Computed values

r2SCAN gives BaCu4S3 in P4/mmm, No. 123 a ρ of 5.88 g cm⁻³, an energy relative to the most stable decomposition products of 56 meV atom⁻¹ and an atomization energy per atom of 4.04 eV/atom.
PBE gives BaBe2Ge2 in I4/mmm a net spin moment of 0.0 μB per atom.
r2SCAN gives Nd3CuAl5 in Amm2 (no spin) a formation energy per atom of -0.5 eV/atom.
r2SCAN gives Ac3AgMg3Ni2 in P-62m, No. 189 a formation energy per atom of -0.2 eV/atom.
r2SCAN gives LaN2Th in P63/mmc, No. 194 a net spin moment of 0.1 μB per atom.
VASP (PBE, initial state) gives the Cl–Si–Si–Cl surface dimer a Si 2p XPS shift of the left-hand atom of 0.58 eV and a 2p core-level shift (CLS) of the right-hand silicon atom of 0.58 eV.
r2SCAN+rVV10 gives Ba3Nb8O13 in Pmmm, No. 47 (remark: the magnetic order is undecided) a net spin moment of 0.0 μB per atom.
HSE06+D3 gives ILaSe in R-3m, No. 166 a calculated minimum direct band gap of 3.42 eV, a ρ of 5.39 g cm⁻³ and an energy relative to the most stable decomposition products of 70 meV atom⁻¹.
r2SCAN+rVV10 predicts that LaSCl in R-3m has a V/N of 27 A^3/atom. In the lab, LaSCl (Pbcm) shows a volume of 28.01 Å³/atom (diffraction).
Our DFT code (r2SCAN) gives B-doped diamond (C) with a dopant concentration of 10^18.82 cm⁻³, annealed at 700 °C after growth at 1700 °C and a hydrogen pressure of 10^−1 bar (remark: hydrogen from H2 or its compound with the anion, whichever gives it the lower chemical potential) a decimal logarithm of the hole number density per cubic centimetre of 17.59 and a thermodynamic supersaturation of -1.19 eV.
VASP (PBE, initial state) predicts that the F-Si(CH2)-O-Si-H dimer structure at +2% strain has a 2p core-level shift (CLS) of the right-hand silicon atom of 0.42 eV.
r2SCAN gives langbeinite-type Cs2Mg2O12W3 a ρ of 5.41 g cm⁻³, an energy relative to the most stable decomposition products of -2 meV atom⁻¹ and an atomization energy per atom of 5.86 eV/atom.
vdW-DF3-opt2 gives As4AuCsO6 in P6/mmm, No. 191 a net spin moment of 0.0 μB per atom.
VASP (PBEsol) gives hydrogen in palladium with a vacancy concentration of 100 ppm at 25 °C an activation energy for migration of 0.318 eV, a trap binding energy of 0.182 eV, a log10 K_S,eff (K_S,eff in mol m⁻³ Pa^−½) of 5.21 and a log₁₀ of the permeability Φ in mol/(m·s·Pa^0.5) of -6.898.
r2SCAN gives MgMnSi in P4/nmm, No. 129 a V/N of 17 A^3/atom.
r2SCAN predicts that Ge6Ni31Si6 in P321, No. 150 has a formation energy per atom of -0.3 eV/atom.